{"compound": "α-NaVO3", "space_group": "C2/c", "system": "+0.5% biaxial strain in the (100) plane", "measured": "unstrained NaVO3 (C2/c): band gap = 3.1 eV (powder, 295 K, diffuse reflectance)", "method": "r²SCAN", "computed band-gap energy [eV]": 3.65}
{"compound": "TaNbAsP", "space_group": "Imm2", "system": "+2% biaxial strain in the (001) plane", "method": "r²SCAN", "computed band-gap energy [eV]": 0.00}